With PBEsol+DMFT, we obtain for HfTaV₂O₆ (R3, #146) (in the TiTaV₂O₆ lattice) a maximum PM-phase persistent d-shell moment of 2.627 μ_B and a largest instantaneous d-shell moment m_inst of 2.796 μ_B.
Calculations on CoSi2 (P6/mmm) with RPA@r2SCAN yield a formation energy per atom of 0.50 eV/atom. When CoSi2 (Fm-3m) is measured, the formation enthalpy is -102.8 kJ/mol.
With r2SCAN meta-GGA, we obtain for RhNi₄ (I4/mmm, #139) (+2% (001) biaxial strain) a DOS near EF (about ±0.2 eV) of 1.185 states/eV per atom, a spin polarization near the Fermi level of -70.33 %, a largest atomic spin magnetic moment of 0.882 μ_B, an orbital magnetic moment μL of the most magnetic species of 0.063 μ_B, a strain energy Es of 7.750 meV per atom and a mean biaxial stress (tension positive) of 4.908 GPa.
With HSE06 hybrid DFT, we obtain for CuScS2 (I-42d) a calculated electronic band gap of 2.21 eV. Experiment gives CuScS2 (P3m1) a band gap of 2.05 eV (powder, diffuse reflection spectroscopy).
Calculations on Rb₂SiH₆ (Fm3̄m, #225) with r2SCAN meta-GGA yield a hole conductivity effective mass (directional harmonic mean) of 1.461 m_e, a Hill shear modulus of 10.72 GPa, a VRH Young's modulus of 27.14 GPa, an elastic stiffness coefficient c11 of 32.55 GPa and an elastic stiffness coefficient c12 of 12.72 GPa.
Calculations on Mn₂CoN (P6̄m2, #187) with r2SCAN meta-GGA (remark: doubtful: the run may have ended in a false, metastable or unconverged electronic or spin state) yield a density of 8.093 g/cm3, an average nearest-neighbor distance ⟨dNN⟩ of 2.080 angstrom, an a-axis lattice constant of 2.582 angstrom, a lattice parameter c of 6.497 angstrom and a ⟨d⟩ from the Co site to its 12 NNs of 2.540 angstrom.
With DFT (PBEsol), we obtain for Co₂Ag₂Ir₃ (Cm, #8) a formation energy per atom of 0.29 eV/atom.
With DFT (PBEsol), we obtain for CaHgSn (P6₃/mmc, #194) (in the CaZnSn lattice) a DOS near EF (about ±0.2 eV) of 0.277 states/eV per atom.